RbC4O3N2H4Br (P21/c): calculated and measured properties

Volume: calculated: r2SCAN meta-GGA 13.56 Å³/atom; r²SCAN+rVV10 12.83 Å³/atom | measured: 13.48 Å³/atom (293 K, diffraction)